HfVMo in Imma by r²SCAN → bulk elastic modulus 184 GPa
NaEuSe2 in R-3m by r2SCAN+U → divalent-to-trivalent valence transition energy -0.93 eV per ion, volume reduction of the trivalent state relative to the divalent state 5.2 %
Sr10Mn7Re8O44 in P-3 by r2SCAN+U → mass density 6.04 g/cm3, E_hull (compound itself excluded from the hull) 29 meV atom⁻¹, D(EF) 0.11 per eV per atom
Ag₃Co₂F₇ in P1̄ by r2SCAN+U → average volume per atom 13 Å3/atom
Ho₂CdS₄ spinel by r2SCAN+rVV10 (remark: 4f levels left out) → calculated smallest direct gap 1.50 eV
Fe₄NiAl₈ in I4/mmm, u: 8.5, double counting: fixed, kelvin: 600 by PBEsol+DMFT at 600 K with U = 8.5 eV and a fixed double counting → spectral weight on magnetic ions normalised to the total at the poorer edge of the DMFT energy gap, assigned 0 if there is no gap or a broad band sets it 0.0 %
V2Ru in I4/mmm by r2SCAN+rVV10 → average volume per atom 13 Å3/atom
Zn₃MnS₄ in P3m1 by r²SCAN → E_form -1.0 eV atom⁻¹
CuAlSnS₄ in I4̄ by r²SCAN → bulk elastic modulus 46 GPa
CsAgSe in P4/nmm by HSEsol → calculated energy band gap 1.6 eV
TiIBr₂ in Cmcm, double counting: following, kelvin: 600 by PBEsol+DMFT at 600 K → spectral weight on magnetic ions normalised to the total at the poorer edge of the DMFT energy gap, assigned 0 if there is no gap or a broad band sets it 88 %
Y2Mn3IrSi4 in C2/m by PBE → average volume per atom 16 Å3/atom
K2ReF6 in P-3m1 by r2SCAN+rVV10 → shear modulus 20 GPa, tensile modulus 51 GPa
AgPdCrF₆ in R3 by r2SCAN+U+rVV10 → E_form -2.0 eV atom⁻¹
FeMo3S4 in P-1 by r²SCAN → calculated smallest direct gap 0.53 eV
Ba₃P₄ in Fdd2 by r2SCAN+rVV10 → average volume per atom 30 Å3/atom [measured: volume 29.74 Å³/atom (diffraction)]